First-principles data

CrB-type YSi in Cmcm, #63 was studied in DFT (r2SCAN), where its current spin polarization P (majority minus minority) equals 0.00 %, its minimum plasma energy ħω_p over all directions equals 2.05 eV, its plasma frequency maximized over polarization directions equals 5.57 eV, its resistivity–mean free path product equals 17.8 10⁻¹⁶ Ω m², its best-axis ρλ product equals 8.2 10⁻¹⁶ Ω m² and its resistivity–mean free path product along the least favorable axis equals 58.2 10⁻¹⁶ Ω m².
Within Boltzmann equation in r2SCAN, KNaSmTaO5 in P4/nmm, #129 is found to have a Wigner coherence term as a fraction of the total lattice thermal conductivity at 300 K (r2SCAN, Boltzmann transport) of 12.88 %, a r2SCAN anisotropy ratio (max/min) of the lattice thermal conductivity κL at 300 K of 1.61, a lattice thermal conductivity along the least conductive direction at 300 K (r2SCAN) of 1.99 W/(m K), a mean phonon Γ/ω (r2SCAN, 300 K) of 4.3 % and a κl,avg (300 K, phonon BTE, r2SCAN) of 2.79 W/(m K).
Sn4TeS3 in Pm, #6 was studied in r2SCAN+rVV10, where its E_form equals -0.4 eV atom⁻¹.
Within DFT (r2SCAN), kagome FeSn is found to have a density of 7.89 g/cm^3, an E_hull (compound itself excluded from the hull) of 69 meV per atom, a cohesive energy of 3.89 eV atom⁻¹ and a density of states at the Fermi level of 0.45 per eV per atom.
Within DFT (r2SCAN), the (100) facet of PaHfCo2 in P21/m, #11 (spin-restricted) is found to have a surface energy σ of 1.5 J m⁻².
Within DFT (r2SCAN), Fe5Co2 in R-3m, #166 is found to have a maximum local magnetic moment of 3.00 μ_B, a Js of 2.51 T, an absolute spin polarisation at the Fermi level of 4 % and an E(lowest non-FM order) − E(FM) of 199 meV per magnetic atom.
BaS2 in C2/c, #15 (element: S, hole: whole) was studied in r2SCAN, with a whole hole, where its position of the first maximum in the first derivative of the full-core-hole S K-edge XAS spectrum equals 2469.8 eV, its position of the lowest-energy peak in the sulfur K-edge X-ray absorption spectrum calculated with a full 1s core hole equals 2470.3 eV, its absorption cross-section at the first S K-edge peak with a full core hole equals 0.188 Mb and its S K-edge XANES main peak position with a full core hole equals 2470.3 eV.
Within DFT (r2SCAN), the (010) facet of Ag2HgSiSe4 in Pmn21, #31 is found to have an ionisation energy of 5.4 eV.
Within HSE06 with spin-orbit coupling, K2GeF6 in P63mc, #186 is found to have a calculated bandgap energy of 8.9 eV.
Within Ziman's formula (on r2SCAN's electron-phonon coupling, with PBEsol's spin-orbit correction), Ti3TlN in Cmcm is found to have a relative increase in electron-phonon resistivity with temperature at 300 K in r²SCAN (spin-orbit correction included, if any) of 0.396 % per K.
Within phonons alone in r2SCAN, at 300 K, SrLa2Ga6 in P6/mmm, #191 is found to have an electron λ_mfp (300 K, r2SCAN) of 3.7 nm.
Within r2SCAN+U, Ag4Mn3O8 in R32 is found to have a min ω_opt(Γ) of -17 cm-1.
Sr3WN3 in P63/m, #176 was studied in r2SCAN, with independent particles, where its film k at 365 nm equals 0.92 and its film RI at 365 nm equals 2.25.
Within r2SCAN, for the best-conducting or the mean polarisation, Li4Pd3 in I4/mmm (wavelength: 2480, thickness: 10) is found to have a lowest plasmon energy ħω_p (highest-conductivity or averaged polarization) of 7.23 eV.
Within the Boltzmann equation for a metal (on r2SCAN's electron-phonon coupling, with PBEsol's spin-orbit correction), PtAlGe in F-43m, #216 is found to have an electron MFP at 300 K of 9.1 nm, an electron-phonon resistivity ρe-ph at T = 300 K of 13.91 uOhm cm, a r2SCAN resistivity of a square wire of width 8 nm at 300 K, including any spin-orbit correction of 24.9 uOhm cm, an electron Drude lifetime τD at T = 300 K from r2SCAN, with spin–orbit correction if any of 8.8 fs, a ρ_max/ρ_min over directions (r2SCAN, SOC-corrected where applicable) of 1.00 and a minimum over directions of the phonon-limited resistivity ρ at 300 K (r2SCAN, with SOC correction if any) of 13.91 uOhm cm.
Within Boltzmann equation in r2SCAN, CaZn7O8 in P3m1, #156 is found to have a ratio of largest to smallest principal lattice thermal conductivity at 300 K from the phonon Boltzmann equation at the r²SCAN level of 1.09, a lattice thermal conductivity along the least conductive direction at 300 K (r2SCAN) of 12.7 W/(m K), an average relative linewidth ⟨Γ/ω⟩ at 300 K from the r2SCAN phonon Boltzmann equation of 1.33 % and a κl,avg (300 K, phonon BTE, r2SCAN) of 13.11 W/(m K).
The (110) facet of Li6TaNbTe8 in P-4m2, #115 was studied in DFT (r2SCAN), where its surface energy σ equals 0.2 J m⁻².
Within DFT (r2SCAN), LiMg3Pb2 in Pn-3m, #224 is found to have an electrical resistivity of a square nanowire 8 nm wide at 300 K (r2SCAN) of 64.4 uOhm cm.
Within r2SCAN, from the optical spectrum, HfTa2C3 in Immm, #71 is found to have a plasma frequency of the conduction electrons of 6.81 eV.
InSb2Se3 in P-3m1, #164 was studied in r2SCAN+rVV10, where its shear modulus equals 11 GPa and its modulus of elasticity in tension equals 31 GPa.
chalcopyrite CuAlSe2 in I-42d (temperature: 300, mass of: Se, mass: 127.6) was studied in Boltzmann equation in r2SCAN, with Se's mass set to 127.6, where its wave-like tunneling fraction of the lattice thermal conductivity at 300 K from the Boltzmann transport equation in r2SCAN with the mass of one element altered equals 1.46 %, its 4-phonon to total scattering rate ratio τ_4ph⁻¹/τ_tot⁻¹ for heat-carrying modes with one element's mass rescaled (phonon BTE, r2SCAN, 300 K) equals 19.2 %, its κ-weighted median phonon MFP at 300 K with mass substitution on one element (Boltzmann transport, r2SCAN meta-GGA) equals 136.7 nm, its a-axis lattice thermal conductivity κ_lat at 300 K with mass substitution on one element (r2SCAN, phonon BTE) equals 7.23 W/(m K), its phonon thermal conductivity along the b axis at T = 300 K from r²SCAN Boltzmann transport calculations with the mass of one atomic species modified equals 7.23 W/(m K) and its phonon thermal conductivity in the c direction at 300 K from the BTE with r2SCAN force constants and one element assigned a different mass equals 7.61 W/(m K).
AlB2-type CrB2 was studied in DFT (r2SCAN), where its shear modulus equals 198 GPa and its modulus of elasticity in tension equals 460 GPa. As measured, it has a shear modulus of 175 GPa (single crystal, 300 K, rectangular parallelepiped resonance) and a Young's modulus of 540 GPa.
Cs2Zn3F8 in C2/m, #12 was studied in hybrid DFT (HSE06), where its calculated smallest direct band-gap energy Eg,dir equals 6.71 eV, its calculated Eg (with SOC) equals 6.48 eV, its density equals 4.36 g/cm^3 and its E_hull (compound itself excluded from the hull) equals 16 meV per atom.
The (001) surface of LaMn2Si2 in I4/mmm was studied in DFT (r2SCAN), where its surface energy σ equals 1.5 J m⁻².